First-principles data

rhombohedral Ag₃In₃Mg (R3̄); DFT (PBEsol); heat of formation -0.08 eV/atom
orthorhombic AsBa₂BiCd (Cmc2₁); r2SCAN meta-GGA; heat of formation -1.06 eV/atom
tetragonal Br₂CdCl₂Rb₂ (I4/mmm); BEEF-vdW (remark: doubtful: it includes the strain energy of another functional's geometry); heat of formation -1.68 eV/atom
triclinic AlCu₂Mg₉Pd₄ (P1), small pair separation; DFT-LDA; electronic density of states near the Fermi level (within about 0.4 eV) 0.331 states/eV per atom
Au2Zn3Sn2 (P63/mmc), In substituting for Sn, 1 in 12; r2SCAN meta-GGA; cell length a 4.489 Å; unit-cell edge length c 15.83 Å; average distance from the impurity site to the 7 nearest atoms 2.893 Å; per-atom volume change ΔV/V0 -0.389 %
orthorhombic AgCuIn₂S₈Sb₂ (Imm2); BEEF-vdW; average volume per atom 23.2 Å³ per atom
A15 SnTa₃, substitutional Si on the Sn site (Si(Sn)), site fraction 1/8; DFT (PBEsol); substitution energy -0.86 eV
orthorhombic AuIn₄IrSr₂ (Amm2), neutral Au-on-Ir antisite defect (Au(Ir)), 32-atom simulation cell; DFT (PBEsol); electronic density of states near the Fermi level (within about 0.4 eV) 0.457 states/eV per atom
WMo3Se5Te3 (Pm), neutral Mo vacancy (site 2 of 3), 24-atom cell, from the pure elements; rVV10; formation energy 3.21 eV
monoclinic AlC₂Ge₁₃ (Cm), small pair separation; PET-MAD-S 1.6 (machine-learned potential); defect–defect interaction energy (negative if attractive) 1.059 eV
(0001) rhombohedral Co₂IrSc₄ surface (R3̄m), film thickness 14.2 Å; r2SCAN meta-GGA; work function 2.88 eV
(0001) rhombohedral GaNi₆Zn₈ surface (R3̄), film thickness 9.7 Å; PET-OMat-S (machine-learned potential); surface energy γ 1.17 J/m²
MoPt12In3 (P4/mmm), neutral In vacancy (site 2 of 2), 32-atom cell, from the pure elements; SCAN+rVV10 (remark: doubtful: it includes the strain energy of another functional's geometry); formation energy 2.92 eV
(110) orthorhombic Fr₂S₂Te surface (Cmc2₁), film thickness 12.8 Å; r2SCAN meta-GGA; ionization energy 3.65 eV
Hf₂Se₆Zr, two-dimensional structure; DFT (PBEsol); ionization energy 5.47 eV
(100) tetragonal Ga₂ScZn₂ surface (I4/mmm), film thickness 5.9 Å; DFT (PBEsol) (remark: doubtful); electronic density of states near the Fermi level (within about 0.2 eV) 0.860 states/eV per atom
(101̄0) hexagonal AlIrTh surface (P6̄2m), film thickness 6.2 Å; r²SCAN+D3(BJ); theoretical band gap 0.00 eV
monoclinic Ir₃Pt (C2/m), substitutional Ni on the Pt site (Ni(Pt)), site fraction 1/9; HSE06 hybrid DFT; electronic density of states near the Fermi level (within about 0.4 eV) 0.814 states/eV per atom
orthorhombic CuO₃Si (Pmma); r²SCANh (remark: not the ground state; doubtful); theoretical largest eigenvalue gap in the neighborhood of the Fermi level 2.905 eV [lab value: CuO3Si (dehydrated dioptase, R-3): band gap 3.52 eV (powder, 300 K, UV-VIS reflectance)]
NbCo4Ni (F-43m), neutral Ni-on-Co antisite, 24-atom cell; r2SCAN meta-GGA; electronic density of states near the Fermi level (within about 0.4 eV) 1.034 states/eV per atom; spin polarization near the Fermi level -57.20 %; total spin moment ms of the cell 23.38 μB; largest single-site spin moment (m_max) 1.790 μB
TiTa2NiAl8 (Fmmm); DFT (PBEsol); heat of formation -0.25 eV/atom
trigonal CdMgS₂ (P3m1), neutral Mg interstitial (Mgᵢ), 32-atom cell, chemical potentials of the pure elements; mBEEF; formation energy 1.55 eV
tetragonal AuInRh₂ (P4/mmm); PET-OMAD-S (machine-learned potential); bulk modulus 187 GPa
Fe4Pt3Pd2 (C2/m); PBEsol+DMFT; highest long-lived on-site d-electron moment in the paramagnetic (PM) phase 2.776 μB; largest unscreened (instantaneous) d-shell local moment 2.937 μB
(112̄0) rhombohedral CoLa₂MnO₆ surface, film thickness 10.9 Å; DFT (PBEsol); work function 4.82 eV
Au2Ag3 (C2/m), neutral B interstitial, 30-atom cell; SG4; electronic density of states near the Fermi level (within about 0.4 eV) 0.288 states/eV per atom
orthorhombic Si₃Sn (Pmmn), neutral Si-on-Sn antisite defect (Si(Sn)), Sn-rich environment, 32 atoms per supercell; PET-OMat-S (machine-learned potential); formation energy -0.30 eV
(101) tetragonal B₂Nb₃ surface (P4/mbm), film thickness 4.3 Å; BEEF-vdW; work function 3.97 eV [lab value: B2Nb3 (P4/mbm): work function 3.37 eV (298 K)]
trigonal Au₂NiSb₆ (P3̄1m); vdW-DF2; theoretical band gap 0.00 eV
monoclinic Cd₃Mg₂Te₅ (Cm), substitutional Sb on the Cd site (Sb(Cd)) (site 1 of 3), site fraction 1/9; WC; total spin moment ms of the cell 1 μB; largest single-site spin moment (m_max) 0.259 μB
TaCu3Zn2 (P4/mmm), neutral Zn-on-Cu antisite (13-fold site), 24-atom cell; HSE06 hybrid DFT; electronic density of states near the Fermi level (within about 0.4 eV) 0.301 states/eV per atom
monoclinic Hg₇Te₈Zn (Pm), substitutional As on the Te site (As(Te)) (site 4 of 8), site fraction 1/16; r2SCAN meta-GGA; substitution energy 0.94 eV